Calculated properties

CdSiMoO6 in P312 by vdW-DF-C09 -> stiffness matrix element C33 157.2 GPa, stiffness matrix element C44 47.01 GPa, isotropic Poisson ratio (VRH) 0.332, longitudinal acoustic velocity (polycrystalline average) 6.387 km/s, polycrystalline shear wave velocity 3.206 km/s, θD^el 478.8 K
Ba1 Cd2 P2 in P-3m1 by PBE -> stiffness matrix element C33 90.39 GPa, stiffness matrix element C44 29.36 GPa, isotropic Poisson ratio (VRH) 0.241, longitudinal acoustic velocity (polycrystalline average) 4.187 km/s, polycrystalline shear wave velocity 2.446 km/s, θD^el 271.8 K
Ga1 N1 by r2SCAN+D3(BJ) -> stiffness matrix element C33 382.5 GPa, stiffness matrix element C44 100.5 GPa, isotropic Poisson ratio (VRH) 0.260, HV (empirical estimate) 17.40 GPa, longitudinal acoustic velocity (polycrystalline average) 7.611 km/s, polycrystalline shear wave velocity 4.337 km/s; vs observed: C33 398 GPa (wurtzite), C44 101 GPa (wurtzite), Poisson's ratio 0.18 (single crystal, 298 K), Vickers hardness 12 GPa (wurtzite, single crystal, 2 N load, average, as-grown, Vickers indentation), longitudinal speed of sound 7.8 km/s (from the single-crystal elastic constants), transverse speed of sound 4.44 km/s (from the single-crystal elastic constants)
ordered ReS1.5Se0.5 in P3m1 by PBE+D3(BJ) -> stiffness matrix element C33 73.41 GPa, stiffness matrix element C44 23.10 GPa, isotropic Poisson ratio (VRH) 0.248
Mg2PBr in R3m by PBE+D3(BJ) -> stiffness matrix element C33 36.36 GPa, stiffness matrix element C44 8.23 GPa, isotropic Poisson ratio (VRH) 0.341, longitudinal acoustic velocity (polycrystalline average) 4.339 km/s, polycrystalline shear wave velocity 2.131 km/s, θD^el 239.1 K
S in P3_121 by LDA -> stiffness matrix element C33 136.3 GPa, stiffness matrix element C44 23.98 GPa, isotropic Poisson ratio (VRH) 0.286; vs observed: S (amorphous, glassy): Poisson's ratio 0.379 (273 K)
ordered InGa0.5Al0.5O3 in P-6m2 by PBEsol -> stiffness matrix element C33 298.2 GPa, stiffness matrix element C44 101.9 GPa, isotropic Poisson ratio (VRH) 0.310, longitudinal acoustic velocity (polycrystalline average) 6.971 km/s, polycrystalline shear wave velocity 3.656 km/s, θD^el 543.2 K
Ag1 F2 Na1 in P4/mmm by BLYP -> stiffness matrix element C33 82.90 GPa, stiffness matrix element C44 19.95 GPa, isotropic Poisson ratio (VRH) 0.343, longitudinal acoustic velocity (polycrystalline average) 4.142 km/s, polycrystalline shear wave velocity 2.025 km/s, θD^el 272.0 K
ordered Cd0.5Zn0.5Te in P3m1 by PBEsol -> stiffness matrix element C33 86.79 GPa, stiffness matrix element C44 14.63 GPa
As1 H1 Mg2 in P4/mmm by r2SCAN -> stiffness matrix element C33 177.8 GPa, stiffness matrix element C44 27.40 GPa, isotropic Poisson ratio (VRH) 0.215, longitudinal acoustic velocity (polycrystalline average) 6.240 km/s, polycrystalline shear wave velocity 3.759 km/s, θD^el 490.0 K
Al2SeS in P-6m2, on the lattice of Ga2SeS by PBE+D3 -> stiffness matrix element C33 47.34 GPa, stiffness matrix element C44 11.01 GPa, isotropic Poisson ratio (VRH) 0.253
C6 Mo1 Nb3 Ta2 in P3m1 by PBEsol -> stiffness matrix element C33 568.0 GPa, stiffness matrix element C44 262.6 GPa
Cs1 Ge1 I3 in R3m by PBEsol -> stiffness matrix element C33 24.02 GPa, stiffness matrix element C44 11.06 GPa, longitudinal acoustic velocity (polycrystalline average) 2.519 km/s
Se in P3121 by PBE+D3(BJ) -> stiffness matrix element C33 98.37 GPa, stiffness matrix element C44 37.35 GPa; vs observed: C33 74.1 GPa (hexagonal, single crystal, 300 K), C44 14.9 GPa (hexagonal, single crystal, 300 K)
matlockite (PbFCl) in P4/nmm by PBEsol -> stiffness matrix element C33 71.32 GPa, stiffness matrix element C44 20.71 GPa, isotropic Poisson ratio (VRH) 0.336, longitudinal acoustic velocity (polycrystalline average) 3.430 km/s, polycrystalline shear wave velocity 1.703 km/s, θD^el 210.5 K
Al3 As1 P2 in I-4m2 by r2SCAN -> stiffness matrix element C33 130.7 GPa, stiffness matrix element C44 64.37 GPa, isotropic Poisson ratio (VRH) 0.258, HV (empirical estimate) 7.521 GPa, longitudinal acoustic velocity (polycrystalline average) 7.333 km/s, polycrystalline shear wave velocity 4.189 km/s
Hf2ZrSSe5 in P3m1 by PBE+D3(BJ) -> stiffness matrix element C33 46.30 GPa, stiffness matrix element C44 13.85 GPa
hexagonal diamond (C) by r2SCAN -> stiffness matrix element C33 1352 GPa, stiffness matrix element C44 488.2 GPa, isotropic Poisson ratio (VRH) 0.064, HV (empirical estimate) 83.92 GPa, longitudinal acoustic velocity (polycrystalline average) 18.39 km/s, polycrystalline shear wave velocity 12.55 km/s; vs observed: C (diamond, Fd-3m): Poisson's ratio 0.069 (polycrystal, CVD), Vickers hardness 96 GPa, longitudinal speed of sound 18.21 km/s (derived from measured elastic constants), transverse speed of sound 12300 m/s
Na1 O4 Re1 in I4_1/a by PBE -> stiffness matrix element C33 39.57 GPa, stiffness matrix element C44 9.04 GPa, isotropic Poisson ratio (VRH) 0.331, longitudinal acoustic velocity (polycrystalline average) 2.642 km/s, polycrystalline shear wave velocity 1.329 km/s, θD^el 180.0 K
Al3 As2 P1 in P3m1, with the lattice vectors of Ga3PAs2 by PBEsol -> stiffness matrix element C33 153.2 GPa, stiffness matrix element C44 36.52 GPa, isotropic Poisson ratio (VRH) 0.280, longitudinal acoustic velocity (polycrystalline average) 6.392 km/s, polycrystalline shear wave velocity 3.535 km/s, θD^el 420.0 K
beta-Ge3N4 by r2SCAN -> stiffness matrix element C33 436.0 GPa, stiffness matrix element C44 72.53 GPa, isotropic Poisson ratio (VRH) 0.307, HV (empirical estimate) 13.30 GPa, longitudinal acoustic velocity (polycrystalline average) 7.748 km/s, polycrystalline shear wave velocity 4.088 km/s; vs observed: Ge3N4 (Fd-3m): nanoindentation hardness 31 GPa (polycrystal, nanoindentation)
ordered Si0.5Sn0.5 in P3m1 by r2SCAN -> stiffness matrix element C33 147.3 GPa, stiffness matrix element C44 32.81 GPa, isotropic Poisson ratio (VRH) 0.229, HV (empirical estimate) 6.350 GPa, longitudinal acoustic velocity (polycrystalline average) 5.163 km/s, polycrystalline shear wave velocity 3.060 km/s
wurtzite CuI in P63mc by r2SCAN+D3(BJ) -> stiffness matrix element C33 92.68 GPa, stiffness matrix element C44 12.50 GPa, isotropic Poisson ratio (VRH) 0.353, longitudinal acoustic velocity (polycrystalline average) 3.391 km/s, polycrystalline shear wave velocity 1.614 km/s, θD^el 180.9 K; vs observed: CuI (zincblende, F-43m): longitudinal speed of sound 2.797 km/s (single crystal, 300 K, Hill average of single-crystal constants, ultrasonic pulse), Debye temperature 181 K
Pt1 S6 Sn2 in P-3m1 by PBE+D3(BJ) -> stiffness matrix element C33 29.99 GPa, stiffness matrix element C44 14.43 GPa, isotropic Poisson ratio (VRH) 0.236